Simulation summary

| formula | symmetry | system | lab value | theory | remark | result |
|---|---|---|---|---|---|---|
| orthorhombic barium indate | - | [010] axis strained uniaxially by -2% | Ba2In2O5 (Ima2): optical gap = 2.94 eV (at an unstated temperature, by diffuse reflectance spectroscopy, on a polycrystal) | r²SCAN | - | calculated min. direct gap 1.351 eV |
| Ta3Ag | Cmmm | at 8 GPa | - | r²SCAN | - | mean atomic volume 17 A^3/atom |
| FeAlGe | I4mm | - | - | PBEsol | - | compression modulus 153 GPa |
| La2NiCu | Amm2 | - | - | HSE06 | doubtful: it includes the strain energy of another functional's geometry | heat of formation -0.2 eV/atom |
| Mg<sub>2</sub>RuFeO<sub>6</sub> | R3 | R3 site ordering, fraction of unlike pairs = 100% | - | r²SCAN | doubtful: the run may have ended in a false, metastable or unconverged electronic or spin state | maximum local spin moment 2.699 μ_B |
| NiPtBi<sub>3</sub> | P2<sub>1</sub>/m | ε = +1.5% along [001], all other strain components zero | - | r²SCAN | - | calculated VBM–CBM gap 0.0 eV |
| SnGe7C2 | I-4m2 | +1.5% uniaxial strain along [100], other dimensions held | - | r²SCAN | - | strain energy E<sub>s</sub> 1.593 meV per atom; stress along the uniaxial loading direction (positive for tension) 1.937 GPa |
| MnFe4Al3 | P4/mmm | - | - | HISS | doubtful: it relaxed to a cell whose proportions differ from the given one's by over 8% | mean atomic volume 14 A^3/atom |
| CdGa4As4Se | R3m | - | - | PET-OMAD-S (machine-learned potential) | - | mean atomic volume 24 A^3/atom |
| IrCu<sub>11</sub> | P-62m | (11-20) plane strained biaxially by +1.5% | - | r²SCAN | - | calculated VBM–CBM gap 0.0 eV |
| HfTi2Cu4Si4 | Imm2 | -0.5% biaxial strain in the (010) plane | - | r²SCAN | - | calculated VBM–CBM gap 0.0 eV |
| In<sub>3</sub>GaAl<sub>3</sub>P<sub>7</sub> | R3m | (0001) plane strained biaxially by +2% | - | r²SCAN | - | direction-averaged hole mass m<sub>h</sub> (harmonic mean) 0.307 mₑ; strain energy E<sub>s</sub> 9.289 meV per atom; average in-plane stress (tensile positive) 3.229 GPa |